First-principles data

Ge (P43212) was studied in LDA, where its elastic Debye temperature equals 357.3 K. When Ge (diamond, Fd-3m) is measured, the Debye temperature is 378 K (0 K). rock-salt AlP (Fm-3m) was studied in GGA-PBEsol, where its density equals 3.015 g/cm³, its mean distance to the nearest neighbour equals 2.518 Å, its lattice constant a equals 5.036 Å and its shortest distance from Al to another atom equals 2.518 Å. In the lab, AlP (cubic, F-43m) shows a density of 2.4 g/cm³ (300 K). WNbC (P3m1) was studied in PET-OMat-S (machine-learned potential), where its lowest optical phonon at the zone centre (negative if imaginary) equals 144.1 cm⁻¹. LiAgF₂ (R-3m, rhombohedral) was studied in LAK (remark: doubtful: it includes the strain energy of another functional's geometry), where its energy of formation equals -2.31 eV/atom. Within GW (G0W0@PBE), InBN₂ (P3m1, trigonal) is found to have a calculated band gap of 1.47 eV. Within GGA-PBEsol, antifluorite Mg2Sn (Fm-3m) is found to have a density of 3.629 g/cm³, a mean distance to the nearest neighbour of 2.919 Å, a lattice constant a of 6.741 Å and a mean distance from the Sn site to its 8 nearest neighbours of 2.919 Å. Experiment gives Mg2Sn (Fm-3m) a density of 3.53 g/cm³ (298 K) and a = 6.784 Å (antifluorite). Within HSE, In₆AsSb₅ (P3m1, trigonal) is found to have a calculated band gap of 0.00 eV. Within GGA-PBE, GeZrO₄ (P-4m2, tetragonal) is found to have a density of 5.719 g/cm³, a mean distance to the nearest neighbour of 1.963 Å, a lattice constant a of 3.468 Å, a lattice constant c of 5.502 Å and a mean distance from the Ge site to its 4 nearest neighbours of 1.933 Å. Within MACE-MPA-0+D3(BJ) (machine-learned potential), WMoS₃Se (P3m1, trigonal) (+1% biaxial strain in the (0001) plane) is found to have a volume of 18.7 Å³/atom. β-NiAs₂ was studied in PET-OMat-S (machine-learned potential), where its volume equals 16.6 Å³/atom. Experiment gives it a volume of 16.29 Å³/atom (diffraction). Within MACE-MPA-0 (machine-learned potential), GeO₂ (P4₂/nmc, tetragonal) (remark: doubtful: it includes the strain energy of another functional's geometry) is found to have an energy of formation of -1.63 eV/atom. Measurements on GeO2 (hexagonal, P3121) find a formation enthalpy of -551 kJ/mol (298 K). SrNbSbS₆ (P312, trigonal) (-3% uniaxial strain along [0001]) was studied in MACE-MPA-0 (machine-learned potential), where its energy relative to the unstrained cell equals 2.233 meV/atom and its uniaxial stress, positive in tension equals -0.918 GPa. Within GGA-PBE, Co₃NiFe₄ (Im-3m, cubic) is found to have a volume of 11.5 Å³/atom. Hf₂ZrO₆ (P-3m1, trigonal) (at 5 GPa) was studied in r²SCAN, where its change in volume equals -1.761 %. PbCdSSe (P6₃mc, hexagonal) (-0.75% uniaxial strain along [0001]) was studied in GGA-PBE (remark: doubtful), where its mean electronic relative permittivity equals 8.340 and its long-wavelength refractive index (mean over directions) equals 2.888. LaTaO₄ (P2/c, monoclinic) (+1% uniaxial strain along [001]) was studied in PET-OMat-S (machine-learned potential) (remark: without LO-TO splitting), where its top optical phonon equals 766 cm-1. Measurements on unstrained LaTaO4 (P21/c) find a highest zone-centre phonon of 832 cm⁻¹ (polycrystal, 97.5% dense, infrared reflectivity fit). Hf3ZrO8 (P-4m2) (+1.5% uniaxial strain along [100], other dimensions held) was studied in PET-OMat-S+D3(BJ) (machine-learned potential), where its energy relative to the unstrained cell equals 2.855 meV/atom and its uniaxial stress, positive in tension equals 5.437 GPa. Li₂TaNbO₆ (R-3, rhombohedral) (at 5 GPa) was studied in GGA-PBE, where its volume equals 10.5 Å³/atom. Within MACE-MPA-0 (machine-learned potential), NbTi₃Si₂Ge₂ (Pmmm, orthorhombic) is found to have an energy of formation of -0.44 eV/atom. Within MACE-MPA-0 (machine-learned potential), BaCaMg₂O₄ (P4/mmm, tetragonal) (remark: without LO-TO splitting) is found to have a top optical phonon of 523 cm-1. Within GGA-PBEsol, Mn2AuIn (P4/mmm) is found to have an energy of formation of 0.12 eV/atom. MgZnO₂ (P3m1, trigonal) was studied in PBE0@PBE, where its calculated band gap equals 4.46 eV. When Mg0.5Zn0.5O (alloy) is measured, the band gap is 4.5 eV (film). Within GGA-PBEsol, Ta₂O₅ (Pbam, orthorhombic) (+2.25% shear strain between [010] and [100]) is found to have a mean electron mass of 0.69 m_e. Within LDA, CoNi₃Ge₂Si₂ (Pm, monoclinic) (+1.6% biaxial strain in the (010) plane, other dimensions held) is found to have a density of states within about 0.2 eV of the Fermi level of 0.325 states/eV per atom. CuGaO₂ (P3m1, trigonal) was studied in SevenNet-l3i5 (machine-learned potential), where its shear modulus (Hill average) equals 21.74 GPa, its Young's modulus (Hill average) equals 61.32 GPa, its elastic constant C11 equals 140.1 GPa, its elastic constant C12 equals 91.05 GPa, its elastic constant C13 equals 98.22 GPa and its elastic constant C33 equals 185.5 GPa. Within GGA-PBEsol, KSc3VP4 (P-43m) is found to have a volume of 26.5 Å³/atom. Within MACE-MPA-0 (machine-learned potential), CuCdO₂ (P3m1, trigonal) is found to have a lowest optical phonon at the zone centre (negative if imaginary) of 48.10 cm⁻¹. La₂CuSi (P4/mmm, tetragonal) was studied in GGA-PBE, where its energy of formation equals -0.34 eV/atom. Within optB86b-vdW, Cd₂HgCl₆ (Immm, orthorhombic) is found to have a calculated smallest direct gap of 1.777 eV. La2Ti2O7 (Cmc21) (-2.25% biaxial strain in the (001) plane) was studied in GGA-PBE, where its calculated smallest direct gap equals 3.306 eV. Measurements on unstrained La2Ti2O7 (layered perovskite, P21) find a band gap of 4.05 eV (powder, UV-Vis diffuse reflectance). Ge₄N₄OS (Cm, monoclinic) was studied in PBE+D3, where its mean electron mass equals 0.30 m_e. Within GGA-PBE, KScAlTaO₆ (P4mm, tetragonal) is found to have an energy of formation of -2.76 eV/atom.